Compound, Symmetry, System, experimental value, Method, Remark, Result
MgZnO2, P3m1, +3% biaxial strain in the (0001) plane, -, DFT (PBE), -, strain component in the direction normal to (0001) -3.640 %
wurtzite AlAs, P63mc, -, AlAs (F-43m): smallest direct gap = 3.13 eV (Gamma-Gamma), r2SCAN+D3(BJ), -, theoretical smallest direct gap 2.332 eV
KMgYN2, P-4m2, -, -, TPSS, -, lowest ω_opt(Γ) (< 0 if imaginary) 40.36 cm-1
Al4SbAs3, P-43m, -3% uniaxial strain along [001], -, GFN1-xTB (tight binding), -, atomic volume 22.5 Å3/atom
TiZr2Al, "R-3m, #166", -, -, r2SCAN meta-GGA, -, atomic volume 20.0 Å3/atom
magnesium chloride, "Ibam, #72", -, MgCl2 (R-3m): band gap = 9.2 eV, HSE06 hybrid DFT, -, theoretical electronic band gap 6.36 eV
LiGa3, "Pm-3m, #221", using the LuGa3 cell parameters, -, DFT (PBEsol), -, DOS within ~0.2 eV of EF 0.405 states/eV per atom; Hill shear modulus 14.71 GPa; isotropic Young's modulus in the Voigt–Reuss–Hill (VRH) scheme 38.60 GPa; stiffness matrix element C11 57.82 GPa; stiffness matrix element C12 22.35 GPa; stiffness matrix element C44 12.98 GPa
InGaSTe, "Fmmm, #69", -, -, r2SCAN meta-GGA, -, lattice parameter along the a axis 6.952 angstrom; length of lattice vector b 11.04 angstrom; c-axis lattice parameter 11.60 angstrom; ρ_calc 5.137 g/cm^3; mean nearest-neighbor separation 2.792 angstrom; minimum distance from Ga to its nearest neighbors 3.350 angstrom
CrFeAs2, "P-3m1, #164", "under biaxial strain of +1.5% in the (0001) plane, other dimensions fixed", -, DFT (PBE), -, total magnetic moment per atom 0.62 μ_B/atom
V2Pt2SSe7, "P3m1, #156", -, -, PBE+D3(BJ), -, ΔEf -0.50 eV atom⁻¹
B4NAs3, "Pmm2, #25", -, -, DFT (PBE), -, ΔEf 0.07 eV atom⁻¹
InGa2N2As, "Cm, #8", -, -, PET-MAD-S 1.6 (machine-learned potential), -, atomic volume 15.9 Å3/atom
rock-salt CaO, Fm-3m, at 3 GPa, CaO (Fm-3m) at ambient pressure: highest zone-centre phonon = 295 cm⁻¹ (infrared dielectric response), TPSS, without LO-TO splitting, highest phonon wavenumber at q = 0 (without LO–TO splitting) 296 cm-1
tetragonal Ba122, "I4/mmm, #139", "uniaxial ε_[110] = +3%, ε⊥ = 0", -, DFT (PBE), doubtful, mean nearest-neighbor separation 2.552 angstrom; minimum distance from As to its nearest neighbors 2.335 angstrom; longest As–X distance (X = first-shell neighbor) 2.335 angstrom
CoNi3Si4, R3, +3% biaxial strain in the (0001) plane, -, GFN1-xTB (tight binding), doubtful: it relaxed to a cell whose proportions differ from the given one's by over 8%, mean in-plane stress (negative in compression) 0.552 GPa
InGa5P5As, "P3m1, #156", -, -, DFT (PBE), -, atomic volume 22.2 Å3/atom